HSE06 run on Ba5SnS6 (space group C2/m, No. 12), ε_biax = -1.5% in the (100) plane finished: theoretical smallest direct gap = 2.772 eV, energy relative to the unstrained cell = 3.433 meV/atom, mean in-plane stress, positive in tension = -1.123 GPa
HSE06 run on Cu4MnSi2S7 (space group C2) finished: lattice constant a = 11.60 Å, lattice constant b = 5.391 Å, lattice constant c = 8.345 Å, density = 3.807 g/cm³, mean distance to the nearest neighbour = 2.201 Å, β of the conventional cell = 99.67 °
HSE06 run on Ti2Co (space group I4/mcm, No. 140) finished: volume = 14.6 Å³/atom; vs experimental value: Ti2Co (Fd-3m): volume 12.70 Å³/atom (diffraction)
HISS run on Fe3Sn (space group P63/mmc, No. 194), uniaxially strained by +1% along [1-100], zero transverse strain (remark: doubtful: the cells may be in different spin or electronic states, so their differences needn't come from the stated change) finished: net moment = 2.12 μB/atom; vs experimental value: Fe3Sn (P63/mmc): net moment 1.7 μB/atom (at 2 K, by SQUID magnetometry, on a single crystal)
LDA run on 4Hc-TaSe2 (space group P63mc, No. 186) finished: density of states within about 0.4 eV of the Fermi level = 0.682 states/eV per atom
r2SCAN run on TaAl2 (space group P6422, No. 181) finished: density of states within about 0.2 eV of the Fermi level = 0.580 states/eV per atom
PBEsol+DMFT run on FeIn2S4 (space group I-4) finished: largest lasting moment of a d shell in the paramagnet = 3.706 μB, largest instantaneous moment of a d shell = 3.756 μB
r2SCAN run on Lu2WMo (space group P4mm), -1% biaxial strain in the (100) plane finished: lattice constant c = 7.931 Å, density = 12.32 g/cm³, mean distance to the nearest neighbour = 2.833 Å, shortest distance from Lu to its first shell of neighbours = 2.972 Å, longest distance from Lu to its first shell of neighbours = 3.630 Å, strain normal to the (100) plane = 0.397 %
rMGGAC run on SrNa2S2 (space group I4/mmm) (remark: doubtful) finished: hole mass (harmonic mean over directions) = 0.824 m_e
WC run on HgPbS2 (space group P-4m2, No. 115) (remark: doubtful) finished: hole mass (harmonic mean over directions) = 1.014 m_e
r2SCAN run on Mn4FePtNi4 (space group P4mm, No. 99) finished: elastic constant C13 = 145.8 GPa, elastic constant C33 = 197.1 GPa, elastic constant C44 = 132.7 GPa, largest spin moment on one atom = 3.834 μB, Poisson's ratio (Hill average) = 0.294, longitudinal speed of sound in a polycrystal = 5.389 km/s
EAM (force field) run on CoPt5 (space group Cmmm, No. 65) finished: lowest optical phonon at the zone centre (negative if imaginary) = 91.70 cm⁻¹
PBEsol run on Sc3RuIr2Al3 (space group P-62m), on the lattice of Sc3RuIr2Ga3 (remark: doubtful) finished: density of states within about 0.2 eV of the Fermi level = 0.776 states/eV per atom
r2SCAN+D3(BJ) run on Pt3PdSe8 (space group R-3m, No. 166), shear strain of +5.4% between the [11-20] and [0001] directions finished: density of states within about 0.4 eV of the Fermi level = 0.135 states/eV per atom, energy relative to the unstrained cell = 1.589 meV/atom, shear stress = 0.399 GPa
PET-OMAD-S (machine-learned potential) run on Ba2Ag4Sn3As (space group P-4m2, No. 115) (remark: without LO-TO splitting) finished: top optical phonon = 157 cm-1
PET-OMat-S (machine-learned potential) run on Ta3Co5 (space group Cmmm, No. 65) (remark: without LO-TO splitting) finished: top optical phonon = 238 cm-1
HSE06+D3 run on Hf2Zr2S7Se (space group P3m1, No. 156) finished: volume = 23.3 Å³/atom
PBEsol run on Fe2NiZnC (space group P4/mmm, No. 123), lattice fixed to that of Fe2NiZnN finished: mean distance to the nearest neighbour = 2.014 Å, mean distance from the C site to its 6 nearest neighbours = 1.865 Å
HSE06 run on CoNi2Cu3Al6 (space group Pm, No. 6), ε_biax = +4.5% in the (001) plane finished: theoretical band gap = 0.00 eV
r2SCAN run on CsHgScCl6 (space group P312, No. 149) finished: volume = 34.2 Å³/atom
PBEsol run on scrutinyite (PbO2), uniaxial [100] strain of -0.8% finished: theoretical band gap = 0.00 eV; vs experimental value: unstrained PbO2 (β, P42/mnm): optical gap 1.7 eV
MACE-MPA-0 (machine-learned potential) run on BaLaPt4 (space group F-43m, No. 216) finished: volume = 21.1 Å³/atom
PBEsol run on Sr2OsRhO6 (space group R-3, No. 148) finished: net moment = 0.26 μB/atom
r2SCAN run on ScTiSnN (space group P-3m1) finished: volume = 15.7 Å³/atom